First-principles data

| formula | symmetry | case | method | result | measured |
|---|---|---|---|---|---|
| (101) AgBiOSe surface | No. 129 | film thickness 3.7 Å | HSEsol+SOC | calculated band gap 1.5 eV | bulk AgBiOSe (P4/nmm): band gap 0.96 eV (powder, optical characterization) |
| BaNiCu2 | R-3m | (11-20) surface, 8.3 Å film | r2SCAN+rVV10 | density of states within about 0.2 eV of the Fermi level 0.566 states/eV per atom | - |
| Mn2Cr3AlSe8 | R-3m | neutral Al-on-Cr antisite, 28-atom cell | r2SCAN | net spin moment of the cell 35 μB; largest spin moment on one atom 4.378 μB | - |
| Fe3Si | Fm-3m | - | r2SCAN | density of states within about 0.4 eV of the Fermi level 0.676 states/eV per atom; spin polarisation near the Fermi level -46.57 %; largest spin moment on one atom 2.713 μB | ordered moment 2.23 μB (DO3, for Fe, D site, 8 nearest Fe neighbours, neutron diffraction) |